ScZrRuFe in F-43m / HSE06 / bulk elastic modulus: 162 GPa
triclinic Li2CaMgBr5Cl in P1 / PBEsol / bulk elastic modulus: 28 GPa
tetragonal CuIn3As2S2 in P-4m2 / HSE06 / bulk elastic modulus: 62 GPa
monoclinic TlCl2Br in Cm / PET-OMat-S+D3(BJ) (machine-learned potential) / bulk elastic modulus: 12 GPa
monoclinic ZrTiAs2O in C2/m / SevenNet-0 (machine-learned potential) / bulk elastic modulus: 72 GPa
tetragonal ZrO2, at 10 GPa / PBEsol / bulk elastic modulus: 242 GPa; vs experimental value: ZrO2 (P21/c) at ambient pressure: bulk modulus 187 GPa (single crystal, average of single-crystal elastic constants from Brillouin scattering)
rhombohedral MgSnAsSb in R3m / PBEsol / bulk elastic modulus: 39 GPa
hexagonal Ta6Ge2P in P-62m / PET-OMat-S (machine-learned potential) / bulk elastic modulus: 200 GPa
monoclinic IrMnTe4 in P2/m / rVV10 / bulk elastic modulus: 46 GPa
rhombohedral MnNi4Ga3 in R-3m / PBEsol / bulk elastic modulus: 176 GPa
trigonal NiCo2Si2 in P3m1 / PET-OMat-S (machine-learned potential) / bulk elastic modulus: 194 GPa
cubic TaWCr2 in Fm-3m / PET-OMAD-S (machine-learned potential) / bulk elastic modulus: 245 GPa
cubic FeIr7 in Fm-3m / PBEsol (remark: not the ground state) / bulk elastic modulus: 342 GPa
rhombohedral La2CaTiO6 in R-3 / PBEsol / bulk elastic modulus: 122 GPa
trigonal NiCuP2 in P-3m1 / PET-OMat-S (machine-learned potential) / bulk elastic modulus: 125 GPa
Ti2PtPd in Cmmm / MACE-MPA-0 (machine-learned potential) / bulk elastic modulus: 176 GPa
orthorhombic Ti4Pt4Pb3Si in Amm2 / PBEsol / bulk elastic modulus: 143 GPa
monoclinic Sc3Tl2InS6 in C2/m / PET-MAD-S 1.6 (machine-learned potential) / bulk elastic modulus: 47 GPa
orthorhombic Ag2SnSSe2 in Cmc2_1 / PBEsol / bulk elastic modulus: 52 GPa
W3Mo5 in P4mm / EAM (force field) / bulk elastic modulus: 284 GPa
SnZrI4Cl2 in P-1 / r2SCAN / bulk elastic modulus: 14 GPa
tetragonal LiSrSb in P4/nmm / GAM / bulk elastic modulus: 28 GPa
triclinic P2S3 in P-1 / rVV10 / bulk elastic modulus: 20 GPa
rhombohedral Pb2SeTe in R-3m / PBEsol / bulk elastic modulus: 49 GPa